First-principles data

| Compound | Space group | System | Functional | Remark | E_f [eV atom⁻¹] | measured |
|---|---|---|---|---|---|---|
| monoclinic Sn2S3Se | Cm | - | DFT (LDA) | doubtful: it includes the strain energy of another functional's geometry | -0.47 | - |
| RuCoIrNiSi8 | P2/m | - | PET-OMat-S (machine-learned potential) | - | -0.39 | - |
| tetragonal PbSn3Se2S2 | P4/mmm | - | DFT (r2SCAN) | - | -0.45 | - |
| Fe2P-type Pt2Ge | P-62m | - | DFT-PBEsol | doubtful: it includes the strain energy of another functional's geometry | -0.37 | - |
| monoclinic TiHf | C2/m | - | PET-MAD-S 1.6 (machine-learned potential) | - | 0.04 | - |
| hexagonal VPbSe3 | P63/mmc | - | DFT-PBE | - | -0.42 | - |
| Pt4SeS7 | P3m1 | sheet, 1 layer | PBE+D3(BJ) | - | -0.32 | - |
| monoclinic Ga4Rb3CsS8 | C2 | - | DFT-PBE | - | -1.05 | - |
| 1T-TiSe2 | - | - | MACE-MPA-0 (machine-learned potential) | doubtful: it includes the strain energy of another functional's geometry | -1.09 | - |
| orthorhombic Bi2Sr2O4BrCl | Amm2 | - | DFT (r2SCAN) | doubtful: it includes the strain energy of another functional's geometry | -2.19 | - |
| SnSiO4 | P-421m | - | DFT (LDA) | - | -2.36 | - |
| hexagonal BiRu3Hf3AsP | P-6 | - | SCAN | doubtful: it includes the strain energy of another functional's geometry | -0.72 | - |
| Pt3Ni5Si8 | Pm | - | DFT-PBE | - | -0.56 | - |
| cubic HgCdCs2F6 | Fm-3m | - | DFT-PBE | - | -2.22 | - |
| monoclinic Al3Ga2As2Sb3 | Cm | - | rSCAN | doubtful: it includes the strain energy of another functional's geometry | -0.36 | - |
| rhombohedral Pb5S2Se2Te | R-3m | - | MACE-MPA-0 (machine-learned potential) | - | -0.52 | - |
| AlIn5P3As3 | Cm | - | DFT-PBE | - | -0.28 | - |
| trigonal AlRu3Si2 | P-3m1 | - | DFT-PBEsol | - | -0.75 | - |
| tetragonal WVGe2Si2 | P4/mmm | - | PET-OMAD-S (machine-learned potential) | - | -0.27 | - |
| orthorhombic Nb3CN2 | Immm | - | PET-OMAD-S (machine-learned potential) | - | -1.05 | - |
| hexagonal ZrN | P63/mmc | - | DFT-PBE | - | -1.68 | ZrN (Fm-3m): formation enthalpy -87 kcal/mol (298 K) |
| orthorhombic Pd3CoSi8 | Pmmm | - | DFT (r2SCAN) | - | -0.23 | - |
| orthorhombic NiPdGe2 | Pmn21 | - | PET-OMat-S (machine-learned potential) | - | -0.33 | - |
| orthorhombic Zn2Cd3Te5 | Imm2 | - | optB88-vdW | - | -0.34 | - |
| IrCo4 | C2/m | - | DFT-PBE | - | 0.05 | - |
| chalcopyrite CuInS2 | I-42d | - | PET-OMAD-S+D3(BJ) (machine-learned potential) | - | -0.55 | formation enthalpy -221.7 kJ/mol |
| orthorhombic AuAgTe | Cmcm | - | DFT-PBEsol | - | 0.07 | - |
| monoclinic IrTi3Si4 | Pm | - | r2SCAN+D3(BJ)-ATM | - | -0.69 | - |
| cubic Rh2CaO4 | Fd-3m | - | DFT (r2SCAN) | doubtful: it includes the strain energy of another functional's geometry | -1.52 | - |
| monoclinic GeSi5 | P2/m | - | revPBE | doubtful: it includes the strain energy of another functional's geometry | 0.02 | - |
| orthorhombic NiPdSi2 | Pmc21 | - | DFT-PBE | - | -0.51 | - |
| trigonal GaIn5N3As3 | P31m | - | DFT (r2SCAN) | - | 0.02 | - |